First-principles data

PBEsol run on Co5Pd (Amm2) finished: volume = 11.2 Å3/atom
PBEsol run on Mn3Fe4Co (C2/m), +2% uniaxial strain along [100] (remark: doubtful) finished: volume = 10.9 Å3/atom
CHGNet 0.3.0 (machine-learned potential) run on PtNiSi2 (P21), (001) biaxial strain, ε = +3% finished: volume = 14.1 Å3/atom
LDA run on CuAu-ordered Ga2SbAs (P-4m2) finished: volume = 24.8 Å3/atom
rigid-ion Morse (force field) run on Zr2GeSiO8 (Cmm2) finished: volume = 10.8 Å3/atom
PET-MAD-S 1.6 (machine-learned potential) run on NaAu3S2 (C2/m) finished: volume = 23.5 Å3/atom
PBE run on FeNiBAs (Pm), pressurized to 6 GPa (remark: doubtful: the cell isn't fully relaxed) finished: volume = 11.2 Å3/atom
PET-OMat-S+D3(BJ) (machine-learned potential) run on corundum-type indium(III) oxide, (0001) biaxial strain, ε = -2% finished: volume = 12.8 Å3/atom [lab value: unstrained In2O3 (R-3c): volume 12.61 Å³/atom (diffraction)]
PBEsol run on Y3Pd4 (R-3), uniaxial [0001] strain of +1.5% finished: volume = 20.0 Å3/atom
PET-OMAD-S+D3(BJ) (machine-learned potential) run on In2AlN3 (Cmc21) finished: volume = 13.3 Å3/atom
PBEsol run on LuNi5 (P6/mmm), (11-20) biaxial strain, ε = -2.4% finished: volume = 12.4 Å3/atom [lab value: unstrained LuNi5 (P6/mmm): volume 13.39 Å³/atom (diffraction)]
PBEsol run on RuFeTe4 (P2/m) finished: volume = 21.5 Å3/atom
vdW-DF2 run on AlCu (P-6m2), +0.8% biaxial strain in the (0001) plane finished: volume = 14.7 Å3/atom [lab value: unstrained AlCu (C2/m): volume 14.03 Å³/atom (diffraction)]
LDA run on Sn2S3Se (Cm), at 6 GPa finished: volume = 20.0 Å3/atom
WC run on cesium hexaiodostannate double perovskite finished: volume = 40.8 Å3/atom [lab value: volume 43.67 Å³/atom (293 K, diffraction)]
GFN1-xTB (tight binding) run on ordered Ge0.3Si0.7 (Imm2), (001) biaxial strain, ε = +3% finished: volume = 23.4 Å3/atom